First-principles data

Calculations on Hf3SnO8 (I-42m) with PBE yield a volume of 11.3 Å³/atom. Experiment gives La2Cu2Mg (P4/mbm) a = 7.921, c = 3.963 Å (diffraction). Calculations on La2Cu2Mg (No. 127) with PBE yield a density of 5.731 g/cm³, a mean distance to the nearest neighbour of 2.940 Å, a lattice constant a of 7.930 Å, a lattice constant c of 3.955 Å and a mean distance from the Mg site to its 12 nearest neighbours of 3.413 Å. Calculations on ordered CdSnS1.5Te0.5 (No. 47) (constrained to the Pb2Sn2S3Te lattice) with PBE yield a density of states within about 0.2 eV of the Fermi level of 0.199 states/eV per atom. Experiment gives unstrained Ga0.5In0.5P (alloy, F-43m) a band gap of 1.85 eV (direct). With PBE, we obtain for CuAu-ordered InGaP2 (P-4m2) (+3% biaxial strain in the (001) plane) a calculated smallest direct gap of 0.553 eV. With SevenNet-0 (machine-learned potential), we obtain for B2 IrGa (constrained to the IrAl lattice) (remark: without LO-TO splitting) a top optical phonon of 135 cm-1. With LDA, we obtain for EuZnSiSe4 (No. 40) a largest spin moment on one atom of 6.626 μB. Calculations on Ga2NP (No. 115) (uniaxially strained by -3.6% along [100], zero transverse strain) with optB88-vdW yield an energy relative to the unstrained cell of 14.70 meV/atom and a uniaxial stress, positive in tension of -8.489 GPa. With LDA, we obtain for ordered Zr0.5Ti0.5SeTe (No. 10) ((001) biaxial strain, ε = -2.4%) a volume of 23.9 Å³/atom. With PBE, we obtain for Nd2YCo6Pb3 (P63/mmc) an energy of formation of 0.09 eV/atom. With PBEsol+U, we obtain for LuZn3PAs2 (No. 187) a calculated band gap of 0.82 eV. Calculations on Sr2RuNbO6 (No. 87) ((001) biaxial strain, ε = -4.5%) with PBE yield a calculated band gap of 0.00 eV. With SevenNet-l3i5+D3(BJ) (machine-learned potential), we obtain for Ge3N4 (No. 220) an energy relative to the P63/m structure of 34.82 meV/atom. When Pt (Fm-3m) is measured, the volume is 15.09 Å³/atom (diffraction). Calculations on Pt (Fm-3m) with RPBE yield a volume of 15.9 Å³/atom. Calculations on a sheet of NbWReS6 with PBE yield an ionization energy of 5.74 eV. With r²SCAN, we obtain for LaPdSn (No. 216) (remark: without LO-TO splitting) a top optical phonon of 133 cm-1. With PBE, we obtain for a two-dimensional structure of MnClI (remark: not the ground state; doubtful) an electron affinity of 4.34 eV. With MACE-MPA-0 (machine-learned potential), we obtain for cubic SrSnO3 (Pm-3m) an energy of formation of -2.34 eV/atom. With PBE, we obtain for BaPbTi2O6 (No. 107) ((110) biaxial strain, ε = -1%) an energy relative to the unstrained cell of 1.151 meV/atom and a mean in-plane stress, positive in tension of -1.094 GPa. With rev-vdW-DF2, we obtain for GeSi3C (R3m) (+3.6% biaxial strain in the (0001) plane) a volume of 18.1 Å³/atom. With GFN1-xTB (tight binding), we obtain for ordered Ga0.75Al0.25As (No. 6) (+4.5% shear, axes [001] and [100]) an energy relative to the unstrained cell of 3.379 meV/atom and a shear stress of 1.050 GPa. Calculations on NbMoSn2S8 (Pmm2) (+0.75% biaxial strain in the (010) plane) with PBE+D3(BJ) yield a calculated band gap of 0.00 eV. As measured, V2O3 (phase not stated) has a band gap of 0.66 eV (low-temperature insulating phase). With AM05, we obtain for V2O3 (Ia-3) a calculated band gap of 0.00 eV. Calculations on Y6ScInN8 (C2/m) (+5.4% shear strain between [001] and [010]) with PBE yield a mean distance to the nearest neighbour of 2.360 Å, a shortest distance from N to its first shell of neighbours of 2.289 Å and a longest distance from N to its first shell of neighbours of 2.491 Å. Calculations on CuAu-ordered GaAs0.5Sb0.5 (No. 115) with PBE yield a bulk modulus of 51 GPa. Calculations on ordered SnHf0.5Zr0.5O3 (No. 123) with LDA (remark: doubtful) yield a hole mass (harmonic mean over directions) of 0.375 m_e. With PBEsol, we obtain for LuZrNO2 (No. 51) an energy of formation of -2.42 eV/atom. With LDA, we obtain for BaMnPBi (No. 139) a net moment of 0.00 μB/atom. Calculations on ordered K0.25Li1.75O (No. 215) with PBE+D3(BJ) yield an energy of formation of -1.65 eV/atom. Calculations on ordered In0.25Ga0.25Sc0.5N (No. 111) (constrained to the InGaAl2N4 lattice) with GW (G0W0 from PBE) yield a calculated smallest direct gap of 3.354 eV. When NiSe (phase not stated) is measured, the formation enthalpy is -14.1 kcal/mol (298 K). Calculations on NiSe (No. 129) with r2SCAN+rVV10 yield an energy of formation of -0.25 eV/atom. With PBE+D3(BJ), we obtain for BiSbTe3 (C2/m) a volume of 31.8 Å³/atom. Calculations on Zr3Si5C8 (No. 156) (+1% uniaxial strain parallel to [0001]) with SevenNet-l3i5 (machine-learned potential) yield an energy relative to the unstrained cell of 0.938 meV/atom and a uniaxial stress, positive in tension of 2.337 GPa.